Formula & Symmetry & System & Method & Mean atomic volume [Å³/atom] & measured \\
\hline
ZrV3C4 & Pm-3m & - & r²SCAN & 10.0 & - \\
ZrMg2Ga & I4/mmm & - & PBEsol & 20.0 & - \\
Cs2Rb2K3NaS4 & Fmm2 & - & PBEsol & 32.6 & - \\
HfAu3 & R-3m & - & MACE-MPA-0 (machine-learned potential) & 18.7 & - \\
NbMoRuPt & Ama2 & - & SG4 & 15.3 & - \\
RbKSeS & P3m1 & - & MS2 & 34.9 & - \\
A15 Cr3Ge & - & - & LDA & 11.2 & - \\
SrNi2SiGe & Fmm2 & - & MACE-MPA-0 (machine-learned potential) & 17.5 & - \\
Si4C3Ge & P-43m & -1.5% biaxial strain in the (001) plane & PBEsol+D3(BJ) & 12.2 & - \\
TiS2 & P21/c & - & GFN1-xTB (tight binding) & 17.3 & TiS2 (C2/m): volume 39.12 Å³/atom (diffraction) \\
Ti6GaSi & P-6m2 & - & PET-OMat-S (machine-learned potential) & 16.0 & - \\
SrPd2In & P63/mmc & - & PET-OMat-S (machine-learned potential) & 24.2 & - \\
MgLa2Y & P4/mmm & - & LDA & 30.9 & - \\
AgAuSe & P21/m & - & r²SCAN & 24.9 & - \\
PbGeSi6 & Cm & - & r²SCAN & 22.5 & - \\
ZrPtSe3Te & P3m1 & - & r²SCAN+D3(BJ) & 24.8 & - \\